Simulation summary

When ordered PbSe0.6Te0.4(010) surface [Immm] (slab thickness = 12.5 Å) is calculated with r2SCAN meta-GGA, the theoretical direct band gap is 1.181 eV. We ran r2SCAN+D3(BJ) on YNbO4 (yttrium orthoniobate) [P2/c] and found that its theoretical direct band gap is 4.203 eV. Experiment gives YNbO4 (monoclinic fergusonite, C2/c) a band gap of 4.56 eV (powder, 300 K, diffuse reflectance). When the (101) surface of NaMgSb [P4/nmm] (11.8 Å film) is calculated with HSE06@PBE, the theoretical direct band gap is 1.121 eV. We ran DFT-LDA on the (110) surface of K2NiF6 (potassium hexafluoronickelate) [Fm-3m] (slab thickness = 11.4 Å) and found that its theoretical direct band gap is 1.170 eV. We ran N12 on Pb4SnSe5(100) surface [C2/m] (slab thickness = 12.4 Å) and found that its theoretical direct band gap is 0.834 eV. We ran HSE06 hybrid DFT on the (110) surface of Pb2HgO2Cl2 [C2/m] (7.3 Å film) and found that its theoretical direct band gap is 4.117 eV. We ran rVV10 on MgPbSe2(100) surface [C2/m] (slab thickness = 16.2 Å) and found that its theoretical direct band gap is 1.110 eV. We ran HSEsol on the (110) surface of CaSiN2 (calcium silicon nitride) [I-42d] (slab thickness = 9.2 Å) and found that its theoretical direct band gap is 3.925 eV. Experimentally, bulk CaSiN2 (orthorhombic, Pbca) has an optical gap of 4.16 eV (powder, diffuse reflection spectrum). We ran HSEsol on a 2D form of SnBr2 (stannous bromide) [P-3m1] (number of layers: 2) and found that its theoretical direct band gap is 2.979 eV. Experimentally, bulk SnBr2 (Pnma) has a band gap of 3.5 eV (single crystal, 300 K, optical absorption). We ran r2SCAN+rVV10 on a 2D form of Sn3O4 (tritin tetraoxide) [P21/c] (1L) and found that its theoretical direct band gap is 3.187 eV. When a 2D form of ZrSn2SSe5 [Cm] (number of layers: 2) is calculated with HSE06+D3, the theoretical direct band gap is 1.474 eV. We ran optB88-vdW on a 2D form of NbSeSI2 [P-1] (1L) and found that its theoretical direct band gap is 1.591 eV. When ordered Cd0.5Zn0.5S(110) surface [Pmc21] (slab thickness = 3.4 Å) is calculated with HISS, the theoretical direct band gap is 3.840 eV. When Sr2AuN(010) surface [P21/m] (slab thickness = 7.8 Å) is calculated with HSE06 hybrid DFT (remark: doubtful: the gap is so narrow that the bands may be crossed or inverted), the theoretical direct band gap is 0.040 eV. When MgZn3SSe3(11-20) surface [P3m1] (slab thickness = 6.0 Å) is calculated with HSEsol, the theoretical direct band gap is 3.424 eV. When NiAs-type magnesium selenide(11-20) surface [P63/mmc] (slab thickness = 11.5 Å) is calculated with HSE06 hybrid DFT, the theoretical direct band gap is 3.171 eV. In the lab, bulk MgSe (zinc blende, F-43m) shows a band gap of 4.05 eV (300 K). When SrSn2Se3(10-10) surface [P-3m1] (slab thickness = 7.4 Å) is calculated with GW (G0W0 from r2SCAN), the theoretical direct band gap is 1.540 eV. We ran HSE06 hybrid DFT on CsSnF2Br [Cm] and found that its theoretical direct band gap is 3.798 eV and its harmonic average of the effective mass of holes over crystal directions is 0.744 m₀. We ran r2SCAN meta-GGA on CaNbO4(110) surface [P-1] (slab thickness = 7.5 Å) and found that its theoretical direct band gap is 3.346 eV. We ran DFT (PBEsol) on BeHgS2(010) surface [Pmn21] (slab thickness = 22.9 Å) and found that its theoretical direct band gap is 1.105 eV. We ran BLYP on BaLaAgS3(010) surface [P21/m] (slab thickness = 6.4 Å) and found that its theoretical direct band gap is 1.483 eV. We ran HSE12s on LiScF4 [I41/a] and found that its theoretical direct band gap is 9.677 eV. When HfTi2SiC4 [P3m1] is calculated with r2SCAN+rVV10, the theoretical direct band gap is 1.136 eV. We ran HSE06 hybrid DFT on BaBePH(11-20) surface [P3m1] (slab thickness = 17.9 Å) and found that its theoretical direct band gap is 2.430 eV. When scheelite-type RbO4I(001) surface (slab thickness = 12.9 Å) is calculated with HSEsol, the theoretical direct band gap is 4.713 eV. When SrMgSn(100) surface [Pnma] (slab thickness = 16.2 Å) is calculated with HSE06 hybrid DFT, the theoretical direct band gap is 0.175 eV. When the (11-20) surface of Na2SrO2 [P-3m1] (9.4 Å film) is calculated with HISS+SOC, the theoretical direct band gap is 3.580 eV. We ran HISS on In6P5As [C2] and found that its theoretical direct band gap is 1.561 eV and its harmonic average of the effective mass of holes over crystal directions is 0.181 m₀. We ran HSE06 hybrid DFT on Rb3LaCl6(010) surface [C2/m] (slab thickness = 16.0 Å) and found that its theoretical direct band gap is 6.058 eV. We ran GW (G0W0 from r2SCAN) on Rb2PdH4(100) surface [I4/mmm] (slab thickness = 9.0 Å) and found that its theoretical direct band gap is 5.178 eV. We ran HISS+SOC on the (001) surface of ThCl4 [I41/a] (12.8 Å film) and found that its theoretical direct band gap is 6.220 eV. When the (100) surface of InSb [P42/mnm] (11.9 Å film) is calculated with DFT-LDA, the theoretical direct band gap is 0.365 eV. In the lab, bulk InSb (zincblende, F-43m) shows a band gap of 0.17 eV (300 K).